Computed values

Formula	Space group	Method	Volume [Å³/atom]	measured
Fe3Ni4Pt	Cmmm, #65	MACE-MPA-0 (machine-learned potential)	12	-
Mo4Pd5Pt3	C2, #5	SevenNet-0 (machine-learned potential)	15	-
CuLaSTe	P21/c, #14	DFT-PBEsol	23	volume = 23.46 Å³/atom (153 K, diffraction)
PbSnTe2	R3m, #160	DFT-r2SCAN	35	-
C40 TiSi2	P6222	DFT-r2SCAN	14	TiSi2 (Fddd): volume = 14.14 Å³/atom (diffraction)
TiRuRhZn	P4mm	DFT-PBEsol	14	-
PdNi3B2	Fmm2	PET-OMat-S (machine-learned potential)	10	-
Ge2O6V	C2/c, #15	DFT-PBEsol	13	-
LaNiBi	F-43m	DFT-PBEsol	24	-
W5MoAlNi	Pmm2	DFT-HSE06	15	-
PdAgO2	P2/m	r²SCAN-L	13	-
BaIr2Sn2	Fddd, #70	PET-OMAD-S (machine-learned potential)	24	-